First-principles data

Q: What does DFT-PBEsol give for Ba3SnNb2O9 in P4/mmm?
A: The volume per atom is 14 Å³/atom.

Q: What does DFT-PBEsol give for tungsten trioxide (WO3) in P4/nmm (+2% axial strain in the [110] direction)?
A: The volume per atom is 14 Å³/atom.
Experiment gives unstrained WO3 (P4/nmm) a volume of 13.83 Å³/atom (diffraction).

Task: estimate the DFT-PBEsol result for FeGa2Te4 in P-42m (at p = 1.5 GPa).
Answer: volume per atom 28 Å³/atom

Q: What does DFT-PBEsol give for YSc2AlN4 in P2/m?
A: The volume per atom is 11 Å³/atom.